At the r2SCAN+rVV10 level, monoclinic Mg<sub>3</sub>SiPN<sub>5</sub> in P2<sub>1</sub>/c shows a magnetic moment per atom of 0.00 μ_B/atom. According to r²SCAN, monoclinic Fe<sub>3</sub>CoY<sub>3</sub>O<sub>10</sub> in C2/m has an E<sub>f</sub> of -2.58 eV per atom. At the HSE level, monoclinic HfO2 in P21/c shows a computed direct gap E<sub>g</sub>^dir of 5.77 eV and a computed fundamental gap including spin–orbit effects of 5.69 eV. In the lab, it shows a smallest direct gap of 5.61 eV (monoclinic, powder, 300 K, diffuse reflectance) and a band gap of 5.9 eV. According to r²SCAN, orthorhombic Hf<sub>2</sub>CaSrO<sub>6</sub> in Pmc2<sub>1</sub> has a crystal density of 7.31 g cm⁻³, an E<sub>hull</sub> (compound itself excluded from the hull) of 10 meV atom⁻¹ and a cohesive energy per atom of 7.01 eV per atom. At the r²SCAN level, tetragonal RuFe<sub>3</sub>CaSrSi<sub>4</sub> in P4/nmm shows a cell volume per atom of 17.1 Å3/atom. At the r2SCAN+rVV10 level, TaVSbTe6 in P-31c shows a cell volume per atom of 29.6 Å3/atom. At the r2SCAN+U+rVV10 level, ZnFeOCl3 in Pmmn shows an incompressibility of 31 GPa. At the r²SCAN level, orthorhombic ZrSc<sub>2</sub>O<sub>5</sub> in Cmcm shows a magnetic moment per atom of 0.00 μ_B/atom. According to r²SCAN, cubic SnCuW<sub>2</sub> in F-43m has a crystal density of 14.21 g cm⁻³, an E<sub>hull</sub> (compound itself excluded from the hull) of 566 meV atom⁻¹, a cohesive energy per atom of 5.21 eV per atom and a Fermi-level density of states of 0.65 per eV per atom. According to r²SCAN, orthorhombic CoMnB<sub>2</sub> in Pmc2<sub>1</sub> has a cell volume per atom of 8.0 Å3/atom. According to GW (G₀W₀@r2SCAN), orthorhombic AlZnRbF<sub>6</sub> in Imma has a computed band-gap energy of 9.76 eV. At the HSE level, rhombohedral Pb<sub>2</sub>AsI in R-3m shows a computed band-gap energy of 0.00 eV.